Ge2STe [R3m] by HSE06@PBE => calculated minimum direct energy gap 0.559 eV
orthorhombic ordered Sn₀.₅Si₀.₅O₂ [Cmmm] by LDA => calculated minimum direct energy gap 2.359 eV
cubic AlN [F4̄3m] by HSE06@PBE => calculated minimum direct energy gap 5.746 eV [experimental value: AlN (F-43m): smallest direct gap = 5.93 eV (film, spectroscopic ellipsometry)]
monoclinic WZnO₄ [C2/c], freestanding sheet, 3L by r²SCAN+rVV10 => calculated minimum direct energy gap 3.967 eV
2H-WTe₂ by r²SCAN+rVV10 => calculated minimum direct energy gap 1.075 eV
MgO, (001) slab, 4.2-Å-thick slab by HSE06@PBE => calculated minimum direct energy gap 4.929 eV [experimental value: bulk MgO (NaCl type, Fm-3m): band gap = 8.0 eV]
AlCl3 [C2/m], sheet, 3 layers by PBE0@PBE => calculated minimum direct energy gap 7.613 eV
rhombohedral ordered GaP₀.₅As₀.₂₅Sb₀.₂₅ [R3m], (112̄0) slab, 10.0-Å-thick slab by PBE => calculated minimum direct energy gap 0.859 eV